DFT results

| Formula | Symmetry | System | experiment | Functional | Remark | Result |
|---|---|---|---|---|---|---|
| MgCdHg3S5 | R3m | - | - | TASK | - | calculated band gap 1.15 eV |
| TiAu2 | P2/m | - | - | HISS | - | net magnetic moment μ 0.60 μ_B/atom |
| half-Heusler GePtTi | #216 | biaxially strained by +1.5% in the (110) plane | - | r²SCAN | without LO-TO splitting | ω$_{max}$(Γ) 246 cm-1 |
| Cs$_{2}$Pt$_{3}$Te$_{4}$ | #69 | - | - | LDA | - | calculated band gap 0.81 eV |
| AgI$_{6}$LaRb$_{2}$ | #164 | - | - | r²SCAN+D4 | - | calculated direct gap E$_{g}$,dir 2.858 eV |
| ordered Cs₀.₂₅Rb₀.₅K₀.₂₅F | Imm2 | keeping the CsRb₂AgF₄ lattice | - | HSE | - | calculated band gap 6.75 eV |
| Br$_{4}$Rb$_{2}$Se | #139 | biaxially strained by +2% in the (110) plane | - | BLYP | without LO-TO splitting | ω$_{max}$(Γ) 156 cm-1 |
| 6H-ZnS | P63mc | at 3 GPa | ZnS (F-43m) at ambient pressure: highest zone-centre phonon = 277 cm⁻¹ (Raman scattering at room temperature) | GGA-PBEsol | without LO-TO splitting | ω$_{max}$(Γ) 353 cm-1 |
| Cl$_{6}$Rb$_{2}$Sn | #164 | - | Cl6Rb2Sn (Fm-3m): highest zone-centre phonon = 318.2 cm⁻¹ (single crystal, 295 K, Raman) | GGA-PBEsol | without LO-TO splitting | ω$_{max}$(Γ) 296 cm-1 |
| Ga$_{2}$Se$_{2}$Zn | #166 | - | - | PET-OMat-S (machine-learned potential) | - | lowest zone-centre optic mode frequency (negative when imaginary) 12.70 cm-1 |
| CaNi$_{2}$Y | #123 | - | - | PET-OMat-S (machine-learned potential) | - | mean atomic volume 19.9 Å3/atom |
| HfSc$_{2}$Se$_{4}$ | #65 | - | - | GGA-PBEsol | - | bulk modulus B 69 GPa |
| NaRbBi2S4 | C2 | - | - | GGA-PBEsol | - | calculated direct gap E$_{g}$,dir 1.410 eV |
| RuPd2NiGe2 | P-4m2 | - | - | GGA-PBEsol | - | ρλ perpendicular to the c-axis 9.803 10⁻¹⁶ Ω m²; c-axis resistivity–mean free path product 17.35 10⁻¹⁶ Ω m²; Voigt-Reuss-Hill Poisson ratio ν$_{VRH}$ 0.392; longitudinal sound velocity v$_{l}$ (polycrystalline) 4.915 km/s; polycrystalline shear wave velocity 2.074 km/s; θ$_{D}$ from the mean sound velocity 288.9 K |
| CsSiTe$_{3}$ | #2 | - | - | PET-OMat-S+D3(BJ) (machine-learned potential) | - | Voigt–Reuss–Hill shear modulus 6.26 GPa; modulus of elasticity (Hill average) 16.38 GPa; Voigt-Reuss-Hill Poisson ratio ν$_{VRH}$ 0.308; longitudinal sound velocity v$_{l}$ (polycrystalline) 2.172 km/s; polycrystalline shear wave velocity 1.145 km/s; θ$_{D}$ from the mean sound velocity 113.5 K |
| LiZn₂AlSe₄ | I4̄ | - | - | OFR2 | - | orientationally averaged effective hole mass (harmonic average) 0.467 mₑ |
| Bi$_{3}$Cd$_{3}$In$_{3}$S$_{2}$Se | #8 | - | - | GGA-PBEsol | - | bulk modulus B 41 GPa |
| AlGaSTe | #156 | - | - | LDA | doubtful | orientationally averaged effective hole mass (harmonic average) 0.244 mₑ |
| Cd6Te5Se | Cm | - | - | GGA-PBEsol | - | orientationally averaged effective hole mass (harmonic average) 0.144 mₑ; Voigt–Reuss–Hill shear modulus 13.98 GPa; modulus of elasticity (Hill average) 37.80 GPa; ω$_{max}$(Γ) of the simulation cell 175.0 cm-1; formation energy referenced to the R3m phases of CdSe and CdTe 7.597 meV/atom; Voigt-Reuss-Hill Poisson ratio ν$_{VRH}$ 0.352 |
| Ni$_{3}$S | #63 | - | - | GGA-PBEsol | - | near-Fermi-level density of states (DOS, window half-width ≈ 0.2 eV) 0.926 states/eV per atom; Voigt–Reuss–Hill shear modulus 60.52 GPa; modulus of elasticity (Hill average) 161.8 GPa; Voigt-Reuss-Hill Poisson ratio ν$_{VRH}$ 0.337; longitudinal sound velocity v$_{l}$ (polycrystalline) 5.659 km/s; polycrystalline shear wave velocity 2.806 km/s |
| MoN$_{3}$W$_{2}$ | #155 | - | - | HSE12s | - | mean atomic volume 9.9 Å3/atom |
| L12 Ni$_{3}$Pd | #221 | - | Ni0.75Pd0.25 (alloy, Fm-3m): saturation moment per atom = 0.59 μB | rVV10 | - | net magnetic moment μ 0.60 μ_B/atom |
| rhombohedral graphite (C) | #166 | - | C (diamond, Fd-3m): highest zone-centre phonon = 1332 cm⁻¹ (single crystal, T2g, Raman) | GFN1-xTB (tight binding) | without LO-TO splitting | ω$_{max}$(Γ) 1501 cm-1 |
| AgCuGa$_{2}$STe$_{3}$ | #8 | biaxially strained by +3% in the (001) plane | - | PET-MAD-S 1.6+D3(BJ) (machine-learned potential) | - | mean atomic volume 26.6 Å3/atom |